Calculated properties

We ran GGA-PBEsol on trigonal InAg6Sr2 (P-3m1) and found that its theoretical band gap is 0.00 eV.

When FeSi-type CrSi is calculated with r²SCANh, the theoretical band gap is 0.00 eV. Experimentally, it has a band gap of 0 eV (metallic, no gap).

When SiTe3 (Pnma) is calculated with HSE, the theoretical band gap is 0.33 eV.

When cubic MgTe (F-43m) (start: r²SCAN) is calculated with GW (G0W0 from r²SCAN), the theoretical band gap is 4.33 eV. Experimentally, it has a band gap of 3.6 eV.